First-principles data

3R-ZrCl2 [R3m] / MS2 / theoretical bandgap energy: 1.01 eV
bcc W / optB88-vdW / V/N: 16.1 Å³ per atom [experiment: volume 15.85 Å³/atom (298 K, diffraction)]
half-Heusler HoNiSb, r2SCAN-optimized structure / PBE0 (remark: 4f levels left out) / theoretical bandgap energy: 1.03 eV [experiment: band gap 0.15 eV (thermal activation gap)]
CsB3O5 [P212121], on the r2SCAN structure / CAM-B3LYP / theoretical smallest valence-to-conduction band separation at the same k-point: 10.33 eV [experiment: optical gap 7.42 eV (absorption edge)]
Heusler Ni2HfGa / vdW-DF-cx / V/N: 13.6 Å³ per atom [experiment: volume 13.81 Å³/atom (diffraction)]
L12 YPd3 [Pm-3m] / DFT-r2SCAN / net magnetic moment μ: 0.00 Bohr magnetons per atom
KFeO2 [Pbca] / DFT-PBE / V/N: 16.0 Å³ per atom [experiment: volume 15.55 Å³/atom (diffraction)]
spessartine (Mn3Al2Si3O12) / PBE+U / isotropic modulus of rigidity: 83.5 GPa / aggregate Young's modulus: 213 GPa / isotropic Poisson's ratio: 0.275 / single-crystal elastic constant C11: 272 GPa / single-crystal elastic constant C12: 101 GPa / single-crystal elastic constant C13: 101 GPa [experiment: shear modulus 96.3 GPa (Brillouin scattering), Poisson's ratio 0.274 (garnet, 298 K, Hill average from single-crystal constants, resonance), C11 309.5 GPa (spessartite, garnet, single crystal, 298 K, 95 mol% spessartite), C12 114 GPa (295 K, Brillouin scattering)]
RbCu2VS4 [Ama2], r2SCAN-optimized structure / HSE06 with spin-orbit coupling / theoretical smallest valence-to-conduction band separation at the same k-point: 2.23 eV [experiment: band gap 1.45 eV (optical measurement)]
rock-salt MgS [Fm-3m] / r²SCAN0 / V/N: 17.5 Å³ per atom [experiment: volume 17.61 Å³/atom (diffraction)]
KF [Fm-3m] / DFT-r2SCAN / ε(0): 5.4 [experiment: static permittivity 5.5 (NaCl type, infrared reflectivity oscillator fit)]
FeAl [Pm-3m] / BLYP / isotropic modulus of rigidity: 83.0 GPa / aggregate Young's modulus: 213 GPa / isotropic Poisson's ratio: 0.281 / single-crystal elastic constant C11: 230 GPa / single-crystal elastic constant C12: 128 GPa / single-crystal elastic constant C13: 128 GPa [experiment: Young's modulus 261 GPa (B2)]
KB3O5 [P21/c] / DFT-PBEsol / formation energy from the elements: -2.48 eV atom⁻¹ [experiment: K2B6O10 (phase not stated): formation enthalpy -1107.4 kcal/mol, or -2.6679 eV/atom (polycrystal, 298 K, solution calorimetry)]
1T-CrTe2 [P-3m1] / rev-vdW-DF2 / net magnetic moment μ: 0.81 Bohr magnetons per atom [experiment: saturation moment per atom 0.7 μB (magnetisation)]
Ti3GeC2 [P63/mmc] / SCAN / net magnetic moment μ: 0.00 Bohr magnetons per atom
413 MAX phase AlTi4N3 / PBE0 / single-crystal elastic constant C33: 406 GPa / single-crystal elastic constant C44: 175 GPa / single-crystal elastic constant C66: 160 GPa